Calculated properties

Nb$_{2}$NiMg$_{2}$O$_{8}$ (C2/c, #15) by r2SCAN+U => lowest optical phonon frequency at Γ 108 cm-1
MgCeSbN (P4/nmm, #129) by BSE on r2SCAN => linear dichroism in N K-edge XAS 0.85 Mb, Bethe-Salpeter exciton binding energy E$_{b}$ of the first N 1s absorption peak -0.4 eV
half-Heusler SnRhTa by r2SCAN meta-GGA => maximum directional lattice thermal conductivity at room temperature from the Boltzmann transport equation with r2SCAN 19.14 W/m·K
ScO2 (C2/m) by r2SCAN meta-GGA => bulk modulus K 191 GPa
joséite-B (Bi$_{4}$Te$_{2}$S), gap: HSE06, wavelength: 193, period: 100, width: 30, height: 150 by Meep, on r2SCAN => extinction ratio of the wire-grid polariser at a wavelength of 193 nm 5.0 dB, TM transmittance of the wire-grid polarizer at 193 nm 18 %
V$_{2}$MnAg$_{2}$BaO$_{8}$ (P$\bar{3}$, #147) by r2SCAN+U => V/N 13.9 A^3/atom [experiment: volume = 13.95 Å³/atom (diffraction)]
Sc$_{2}$Ba$_{3}$O$_{6}$ (I4/mmm, #139) by Boltzmann equation in r2SCAN => ratio of coherence conductivity κ$_{c}$ to total lattice thermal conductivity κ$_{L}$ at room temperature (BTE with the r2SCAN functional) 8.30 %, κ$_{ph}$ anisotropy ratio (max/min, 300 K, r2SCAN-BTE) 1.55, lattice contribution to the thermal conductivity along the least conducting axis at room temperature, calculated by solving the BTE with the r²SCAN functional 3.26 W/m·K, mean phonon Γ/ω at room temperature (r2SCAN BTE) 2.67 %, average κ$_{L}$ (r2SCAN, 300 K) 4.45 W/m·K
InMg$_{2}$CuSe$_{4}$ (I$\bar{4}$, #82) by r2SCANh => V/N 25.4 A^3/atom